Computed values

Formula; Space group; System; experiment; Functional; Remark; Result
BiSbO₄; I4₁/a; -; -; DFT (PBEsol); -; theoretical minimum direct band gap 2.323 eV
intermetallic Cd₂Al; Cmmm; -; -; DFT (PBEsol); -; K0 65 GPa
intermetallic YRh; P6₃/mmc; -; YRh (Pm-3m): formation enthalpy = -152.2 kJ/mol, or -0.7887 eV/atom (powder, direct synthesis calorimetry at 1473 K); optB88-vdW; -; formation energy from the elements -0.83 eV per atom
cotunnite-type PbBr2; Pnma; -; -; DFT (PBEsol); -; "G_Hill 7.38 GPa; Hill-averaged Young's modulus 19.97 GPa; νH 0.353; longitudinal sound velocity vl (polycrystalline) 2.184 km s⁻¹; transverse wave speed cT in a polycrystalline solid 1.040 km s⁻¹"
cesium indium ruthenium hydride CsInRuH₆; P312; -; -; hybrid DFT (HSE06); -; theoretical minimum direct band gap 3.385 eV
Sn₇Se₂Te₅; C2/m; [100]–[010] shear strain: +4.5%; -; DFT (LDA); -; "energy relative to the unstrained structure 10.81 meV atom⁻¹; shear stress τ 2.652 GPa"
TiV₂SiC₄; Pmm2; -; -; AM05; -; average volume per atom 11.4 A^3/atom
potassium thallium gold telluride KTlAu₂Te₂; C2/m; -; -; DFT (PBEsol); -; average volume per atom 29.6 A^3/atom
cadmium mercury zinc sulfide CdHg₂ZnS₄; Cm; -1.5% uniaxial strain parallel to [100]; -; hybrid DFT (HSE06); -; "theoretical minimum direct band gap 1.352 eV; energy relative to the unstrained structure 1.303 meV atom⁻¹; σ (uniaxial, tension positive) -1.139 GPa"
intermetallic SrAgZnAl₂; Imm2; -; -; AM05; -; density of states within about 0.2 eV of the Fermi energy 0.492 states/eV per atom
InAl₂P₂Sb; Cm; -; -; OFR2; doubtful: it includes the strain energy of another functional's geometry; formation energy from the elements -0.34 eV per atom
intermetallic Sc₃Co₆AlIn₂; C2/m; -; -; DFT (PBEsol); -; K0 150 GPa
lanthanum copper tin selenide La₃CuSnSe₇; P6₃; uniaxially strained by -4.5% along [112̄0], zero transverse strain; -; DFT (r2SCAN); -; "mean nearest-neighbor separation 2.562 Å; shortest Sn–neighbor distance in the first coordination shell 2.485 Å; longest Sn bond length in the first coordination shell 2.542 Å"
HgPb₃S₂Te₂; Cm; -; -; DFT (r2SCAN); -; average volume per atom 33.9 A^3/atom
Hf₄Ga₂CN; P3̄m1; -; -; PET-MAD-S 1.6 (machine-learned potential); -; "elastic stiffness c44 117.0 GPa; νH 0.200; longitudinal sound velocity vl (polycrystalline) 5.057 km s⁻¹; transverse wave speed cT in a polycrystalline solid 3.095 km s⁻¹; elastic Debye temperature θD 405.3 K"
TaRhPb; F-43m; -; -; DFT (r2SCAN); -; average volume per atom 20.3 A^3/atom